First-principles data

compound	symmetry	functional	remark	result	lab value
Na2CrO4-type lithium cobalt phosphate	-	r2SCAN+U	-	highest magnetic moment on any atom 2.62 μ_B; magnetization 0.00 T; E(lowest non-FM order) − E(FM) -5 meV per magnetic atom	LiCoPO4 (Pnma): ordered moment 3.54 μB (for Co, at a low temperature, by neutron diffraction, on a single crystal); LiCoPO4 (olivine, orthorhombic, Pnma): saturation moment per atom 0.5143 μB (along b, pulsed-field magnetization)
Cs₂Mn₃Cl₁₂	P4̄m2	PBE	-	density 2.61 g cm⁻³; signed distance to the hull of all other phases (positive above) 100 meV/atom; energy of cohesion 2.96 eV per atom; total DOS at the Fermi energy 0.21 per eV per atom	-
V3Ni5Pt4	I-4m2	r2SCAN	-	total magnetic moment per atom 0.0 μB per atom	-
Fe(OH)₂Cl	C2/m	r2SCAN+rVV10	-	density 2.90 g cm⁻³; signed distance to the hull of all other phases (positive above) 35 meV/atom; energy of cohesion 4.01 eV per atom	-
Rb₃NaO₂	Ibam	r2SCAN+rVV10	-	density 3.60 g cm⁻³; signed distance to the hull of all other phases (positive above) 76 meV/atom; energy of cohesion 2.67 eV per atom	-
K₃CuZn₂As₃	P6̄2m	the learned potential PET-MAD, at its own relaxed structure and not DFT's	-	MLFF-relaxed volume 25.60 Å^3/atom; formation energy (MLIP relaxation, no DFT) -0.501 eV per atom; distance to the convex hull for the structure optimised solely with a machine-learnt potential 48 meV/atom	-
WN2Cl4	I4/m	r2SCAN+U+rVV10	-	highest magnetic moment on any atom 0.81 μ_B	-
WBI₂Cl₄	Pmma	r2SCAN+U+rVV10	-	density 3.99 g cm⁻³; signed distance to the hull of all other phases (positive above) 34 meV/atom	-
BaCoO₂	Cmce	r2SCAN	-	total magnetic moment per atom 0.0 μB per atom	-
BeCN₂	Cmme	r2SCAN	-	calculated band gap Eg 4.1 eV	-
La₂NiCuZn₄	Amm2	PBE	-	bulk modulus K 69 GPa	-
Lu₃PtAu₂In₃	P6̄2m	r2SCAN	-	density 12.59 g cm⁻³; signed distance to the hull of all other phases (positive above) -10 meV/atom; energy of cohesion 4.54 eV per atom; total DOS at the Fermi energy 0.38 per eV per atom	-
NiNbF₆	R3̄	PBE	-	density 3.73 g cm⁻³; signed distance to the hull of all other phases (positive above) 114 meV/atom; energy of cohesion 4.88 eV per atom; total DOS at the Fermi energy 0.54 per eV per atom	-
Ba2MgOsO6	Fm-3m	r2SCAN	-	energy release (−ΔE) on reactive uptake of CO₂ 1.27 eV per molecule; first-step CO₂ uptake by mass 15.0 %	-
TlMo₂F₇	I4/mmm	r2SCAN	-	highest magnetic moment on any atom 1.48 μ_B; magnetization 0.00 T; E(lowest non-FM order) − E(FM) -45 meV per magnetic atom	-
Cs3MnO4	P21/m	r2SCAN+U	the magnetic order is undecided	highest magnetic moment on any atom 1.56 μ_B; magnetization 0.00 T; E(lowest non-FM order) − E(FM) 0.0 meV per magnetic atom	-